Experimentally, AlBiCl6 (P21/c) has a volume of 29.79 Å³/atom (diffraction). We ran SevenNet-0 (machine-learned potential) on AlBiCl6 (space group R-3, no. 148) and found that its volume is 26.5 Å³/atom.
In the lab, Mo (Im-3m) shows a volume of 15.58 Å³/atom (diffraction). When Mo (space group Fm-3m) is calculated with CHGNet 0.3.0 (machine-learned potential), the volume is 16.2 Å³/atom.
When AlCu3In2Y3 (space group Ama2, no. 40) is calculated with DFT-r2SCAN, the volume is 20.3 Å³/atom.
When AgCu2InNi2 (space group P-6m2, no. 187) is calculated with DFT-r2SCAN, the volume is 13.7 Å³/atom.
In the lab, C9H6AuClN3PS3 (P-1) at ambient pressure shows a volume of 14.09 Å³/atom (100 K, diffraction). We ran rVV10 on C9H6AuClN3PS3 (space group P-1, no. 2) (under 4 GPa pressure) and found that its volume is 11.7 Å³/atom.
When CGa2S (space group I-42d, no. 122) is calculated with DFT-PBEsol, the volume is 15.7 Å³/atom.
When Au3Ta (space group P-6m2, no. 187) is calculated with DFT-r2SCAN, the volume is 17.7 Å³/atom.
We ran SevenNet-0 (machine-learned potential) on Cu3Li (space group Pm-3m, no. 221) and found that its volume is 11.9 Å³/atom.
When IrO6Ru2 (space group P-3m1, no. 164) is calculated with MACE-MPA-0 (machine-learned potential), the volume is 9.8 Å³/atom.
We ran r2SCAN+SOC on Ta2N (space group P-31m) (-2.4% uniaxial strain along [1-100]) and found that its volume is 13.1 Å³/atom.
Experimentally, Na2SO4 (Cmcm) has a volume of 12.57 Å³/atom (diffraction). When phase III disodium sulfate is calculated with DFT-PBEsol, the volume is 12.5 Å³/atom.
We ran DFT-HSE06 on B4Co2Nb (space group Immm, no. 71) and found that its volume is 8.2 Å³/atom.
We ran DFT-r2SCAN on Ag3Al4Mg2Pd (space group P1, no. 1) (under uniaxial strain of +2.4% in the [100] direction) and found that its volume is 17.1 Å³/atom.
When Hg2MgS3 (space group Cc, no. 9) is calculated with r2SCAN+D4, the volume is 24.6 Å³/atom.
When Hf5WZn2 (space group I4/mmm) is calculated with DFT-HSE06, the volume is 19.5 Å³/atom.
When Au2ScSn (space group R-3m, no. 166) is calculated with DFT-PBEsol, the volume is 19.2 Å³/atom.